Simulation summary

## Ti3Se5S, sheet
revPBE results
computed bandgap energy: 0.00 eV

## ordered GeS0.25Se0.75 (space group P21, monoclinic), [010] axis strained uniaxially by +1.2%
GLLB-SC results
computed bandgap energy: 1.53 eV
experiment: GeS0.25Se0.75 (alloy, Pnma): band gap 1.27 eV (nanostructure, diffuse reflectance)

## Pb7Sn (space group P3m1, trigonal)
revPBE results
computed bandgap energy: 0.00 eV

## gallium(II) sulfide (GaS) (space group P-6m2, hexagonal), same cell size and shape as GaSe
GW (G0W0@PBE) results
computed bandgap energy: 1.76 eV
experiment: unstrained GaS (beta polytype, hexagonal, P63/mmc): band gap 2.53 eV (300 K, photomodulated reflectance)

## Al2PAs (space group P3m1), -2% biaxial strain in the (0001) plane
HSE06@PBE results
computed bandgap energy: 1.76 eV

## Co3PtSi4 (space group R3, rhombohedral)
PBE results
computed bandgap energy: 0.00 eV

## LaBiIn2O6 (space group P-3m1, trigonal)
PBEsol results
computed bandgap energy: 1.47 eV

## bismuth selenobromide (BiSeBr) (space group Pnma, orthorhombic), same cell size and shape as BiSBr
r2SCAN+D4 results
computed bandgap energy: 1.73 eV
experiment: unstrained BiSeBr (Pnma): optical gap 1.54 eV (light polarised E perpendicular to c)